DFT results

fluorite CaF₂, +3% biaxial strain in the (001) plane | DFT (LDA) | volume per atom 13.4 Å³ per atom [experiment: unstrained CaF2 (Fm-3m): volume = 13.58 Å³/atom (diffraction)]
scandium indium nitride Sc₃InN₄ (#139) | PET-OMAD-S (machine-learned potential) | volume per atom 11.5 Å³ per atom
VGa₂ intermetallic (#191) | PET-OMat-S (machine-learned potential) | volume per atom 14.9 Å³ per atom
W₇Ta intermetallic (#200) | DFT (r2SCAN) | volume per atom 16.4 Å³ per atom
Ti₂CN (#129), 2 + 2 superlattice | DFT (r2SCAN) | volume per atom 9.8 Å³ per atom
CuAu-ordered GaInP₂ (#115) | DFT-PBE | volume per atom 23.7 Å³ per atom
BNO4 (I-4) | DFT-PBEsol | volume per atom 8.0 Å³ per atom
alpha-Sn (Fd-3m), -1.2% biaxial strain in the (111) plane | GFN1-xTB (tight binding) | volume per atom 34.0 Å³ per atom [experiment: unstrained Sn (Fd-3m): volume = 34.19 Å³/atom (diffraction)]
antifluorite Rb₂Se, +1.5% biaxial strain in the (001) plane | DFT-PBEsol | volume per atom 42.5 Å³ per atom [experiment: unstrained Rb2Se (Fm-3m): volume = 42.97 Å³/atom (diffraction)]
ZnSe (Cmc21) | DFT-PBEsol | volume per atom 22.4 Å³ per atom [experiment: ZnSe (F-43m): volume = 22.55 Å³/atom (diffraction)]
CrB-type CaSi (#63) | DFT-PBEsol | volume per atom 23.0 Å³ per atom [experiment: volume = 24.22 Å³/atom (diffraction)]
chalcopyrite AlAgS₂ (#122) | PBE+D3(BJ) | volume per atom 21.1 Å³ per atom [experiment: volume = 20.80 Å³/atom (diffraction)]
magnesium scandium boride Mg₃ScB₈ (#191) | PET-OMAD-S (machine-learned potential) | volume per atom 9.6 Å³ per atom
zirconium titanium nitride Zr₃TiN₄ (#221) | DFT-PBEsol | volume per atom 11.3 Å³ per atom
hexagonal MgB₂, +1.6% uniaxial strain along [0001] | vdW-DF-cx | volume per atom 9.9 Å³ per atom [experiment: unstrained MgB2 (P6/mmm): volume = 9.68 Å³/atom (diffraction)]
B2 AlRh | r²SCAN+SOC | volume per atom 13.2 Å³ per atom